compound & space group & system & lab value & method & formation energy from the elements [eV atom⁻¹] \\
\hline
Ge3Pu4 & No. 220 & - & - & DFT-r2SCAN & -0.67 \\
Cs2LaSmS4 & Pmma & - & - & DFT-r2SCAN & -2.15 \\
HZO & No. 14 & - & - & DFT-r2SCAN & -3.72 \\
C41Si39 & No. 115 & - & - & DFT-HSE06 & -0.23 \\
Co15S32TlZn8 & No. 12 & non-spin-polarized & - & DFT-r2SCAN & -0.61 \\
LiMgO16Sn2Ta3W & No. 35 & - & - & DFT-r2SCAN & -2.64 \\
B2BeGd2O7 & No. 113 & - & - & DFT-r2SCAN & -3.23 \\
bismuth oxide & No. 62 & - & Bi2O3 (P21/c): formation enthalpy = -573.9 kJ/mol & r²SCAN+rVV10 & -1.26 \\
BaNbF6 & R-3m & - & - & DFT-r2SCAN & -3.61 \\
TeTh3 & No. 57 & non-spin-polarized & - & DFT-r2SCAN & -0.52 \\
tungsten dinitride & No. 181 & - & - & DFT-HSE06 & -0.13 \\
CuGdO2 & No. 166 & - & - & DFT-r2SCAN & -2.50 \\
BaSc8Sn2Te8 & Cmcm & - & - & DFT-r2SCAN & -1.30 \\
Li2TeCl6 & P-31m & - & - & r²SCAN+rVV10 & -1.38 \\
I8Mg2Sb4Si & No. 156 & - & - & r²SCAN+rVV10 & -0.59 \\
B11Ti6Tl & No. 166 & - & - & DFT-PBEsol & -1.01 \\
La3MnSi5 & No. 74 & - & - & DFT-r2SCAN & -0.69 \\
indium(III) selenide & No. 167 & - & In2Se3 (phase not stated): formation enthalpy = -82 kcal/mol, or -0.711 eV/atom (298 K) & r²SCAN+rVV10 & -0.65 \\
Fe4Mn2Sn6Zr & No. 65 & - & - & DFT-r2SCAN & -0.10 \\
Mo3Si3W2 & No. 87 & - & - & DFT-r2SCAN & -0.30 \\
Ba2BiI & No. 166 & - & - & DFT-HSE06 & -1.53 \\
GeIrPr & No. 129 & - & - & DFT-r2SCAN & -0.86 \\
Ir8K15O30Sc7 & No. 12 & - & - & DFT-HSE06 & -1.86 \\
BaHfS3 & Pnma & - & - & DFT-r2SCAN & -2.15 \\
chalcopyrite ZnGeP2 & I-42d & - & formation enthalpy = -96.7 kJ/mol & r²SCAN+rVV10 & -0.28 \\
S2TaTl & No. 194 & - & - & r²SCAN+rVV10 & -1.01 \\
Y4O4(O2)F2 & C2/m & - & - & DFT-r2SCAN & -3.72 \\
BaTiSiO5 & C2/c & - & - & DFT-HSE06 & -3.09 \\
silicon disulfide & No. 137 & - & SiS2 (Ibam): formation enthalpy = -250 kJ/mol (298 K, thermochemical tables) & HSE06+D3 & -0.70 \\
O7Rh2Th2 & No. 227 & - & - & DFT-r2SCAN & -2.53 \\
GaSn4Bi & P-3m1 & - & - & DFT-r2SCAN & 0.01 \\
Sr2NiO4 & Cmce & - & - & DFT-r2SCAN & -2.19 \\